DFT results

Experimentally, CSi (P63mc) has a band gap of 3.1 eV (4H, 298 K). With LDA (VWN), we obtain for 4H-CSi a theoretical band gap of 2.2 eV.

Calculations on Pd2CuSn4 (space group R-3m) (+1.6% biaxial strain in the (10-10) plane) with HSE06 hybrid DFT yield a theoretical band gap of 0.0 eV.

As measured, Ba3O9Y4 (R3) has a band gap of 5.59 eV (powder, diffuse reflectance). Calculations on Ba$_{3}$O$_{9}$Y$_{4}$ (space group R3) with HSE06 hybrid DFT yield a theoretical band gap of 5.1 eV.

Experiment gives AgGaSe2 (chalcopyrite, I-42d) a band gap of 1.8 eV (298 K, direct). Calculations on AgGaSe$_{2}$ (space group P-4m2) with HSE06 hybrid DFT yield a theoretical band gap of 0.9 eV.

Calculations on F$_{4}$In$_{2}$Sn (space group I4/mmm) with HISS yield a theoretical band gap of 1.6 eV.

Calculations on Cd$_{5}$Te$_{6}$Zn (space group P31m) with GW (G₀W₀@r2SCAN) yield a theoretical band gap of 1.8 eV.

Calculations on C$_{2}$Si$_{3}$ (space group Cm) with TM yield a theoretical band gap of 0.0 eV.

With r2SCAN+rVV10, we obtain for Ni$_{2}$PdW (space group I-4m2) a theoretical band gap of 0.0 eV.

Calculations on Cd$_{2}$SSe (space group I4$_{1}$/amd) with MS2 (remark: doubtful: the gap is so narrow that the bands may be crossed or inverted) yield a theoretical band gap of 0.1 eV.

With DFT-LDA, we obtain for Ta6Zn2GaAl3 (space group C2) a theoretical band gap of 0.0 eV.

Calculations on AtCs (space group Pm-3m) with r2SCANh yield a theoretical band gap of 4.0 eV.

Calculations on MoSTe (space group R3m) with rev-vdW-DF2 yield a theoretical band gap of 0.4 eV.